(11-20) AlIn2Sb3 surface (P3m1), film 9.1 angstroms in thickness by DFT-PBEsol => ionization energy 4.70 eV
(001) anosovite-type N5Ta3 surface, film 15.5 angstroms in thickness by PW91 => ionization energy 4.70 eV; vs experiment: N5Ta3 (orthorhombic, Cmcm): ionisation energy 6.2 eV (nanostructure, UPS)
GeC (P63/mmc), sheet, 4 layers by HSE06@PBE => ionization energy 5.34 eV
(11-20) PbSSeSn surface (R3m), film 6.3 angstroms in thickness by HSE06@PBE => ionization energy 4.47 eV
MnP2S6Sn (C2), 2D slab, thickness 1 layer by r2SCAN+rVV10 => ionization energy 5.77 eV
W2MoS3Se3 (Cm), sheet, 1 layer by HSE06@PBE (remark: doubtful) => ionization energy 5.47 eV
(010) AlMo2N4W surface (Cm), film 6.2 angstroms in thickness by DFT-r2SCAN => ionization energy 4.01 eV
MoSeTe (Cm), 2D slab, 2 ML by rev-vdW-DF2 (remark: doubtful) => ionization energy 5.10 eV
(11-20) ordered Cd0.75Hg0.25Se0.25Te0.75 surface (R3m), film 11.3 angstroms in thickness by DFT-PBE => ionization energy 5.11 eV
(010) Li2O2Pd surface (Immm), film 3.8 angstroms in thickness by DFT-r2SCAN => ionization energy 3.95 eV
BiVO4 (P4/nbm), (100) surface, 11.2 Å film by DFT-PBEsol => ionization energy 7.08 eV
(110) AsGa3N2 surface (Cmc21), film 10.3 angstroms in thickness by WC => ionization energy 5.42 eV